Computed values

HSE predicts that PbSnGePAs [P1] has a volume of 26.7 Å³/atom.
GGA-PBEsol gives Ti3C2As [P63/mmc] (-3% biaxial strain in the (10-10) plane) a volume of 11.5 Å³/atom.
SCAN predicts that HgLi<sub>2</sub>AcBi<sub>2</sub> [P-3m1] has a volume of 26.7 Å³/atom.
PET-OMat-S+D3(BJ) (machine-learned potential) gives In<sub>2</sub>TeSe [P3m1] a volume of 32.2 Å³/atom.
r²SCAN gives Sc2Ni2Zn [Immm] (-2.25% biaxial strain in the (010) plane) a volume of 15.3 Å³/atom.
rev-vdW-DF2 predicts that ZrSeTe [P3m1] has a volume of 27.6 Å³/atom.
MS1 gives KFeF<sub>6</sub> [R-3] a volume of 14.3 Å³/atom.
SevenNet-l3i5 (machine-learned potential) gives ZnGeP2 [Aem2] a volume of 20.6 Å³/atom. In experiments on ZnGeP2 (I-42d), the volume is 20.05 Å³/atom (diffraction).
MEAM (force field) predicts that CoNi<sub>3</sub>Al<sub>4</sub> [Pmmm] has a volume of 11.9 Å³/atom.
r²SCAN gives Pb4Ga4GeS12 [P-421c] a volume of 24.1 Å³/atom. Experimentally, Pb4Ga4GeS12 (P-421c) has a volume of 23.43 Å³/atom (293 K, diffraction).
Stillinger-Weber (force field) predicts that Cd3Hg2S5 [Imm2] has a volume of 25.0 Å³/atom.
SevenNet-l3i5 (machine-learned potential) gives LaSiNbO<sub>6</sub> [P-31c] a volume of 12.9 Å³/atom.
WC gives ScCo<sub>3</sub>B<sub>2</sub> [P6/mmm] a volume of 9.9 Å³/atom. As measured, it has a volume of 10.23 Å³/atom (diffraction).
r²SCAN predicts that MgAu<sub>5</sub>Ag<sub>2</sub> [I4/mmm] has a volume of 17.3 Å³/atom.
HISS gives ZrPt<sub>2</sub>Ni [I4/mmm] a volume of 15.1 Å³/atom.
GGA-PBEsol predicts that CuFeO<sub>2</sub> [C2/m] (-1.2% biaxial strain in the (001) plane) has a volume of 10.7 Å³/atom. In experiments on unstrained CuFeO2 (R-3m), the volume is 11.41 Å³/atom (diffraction).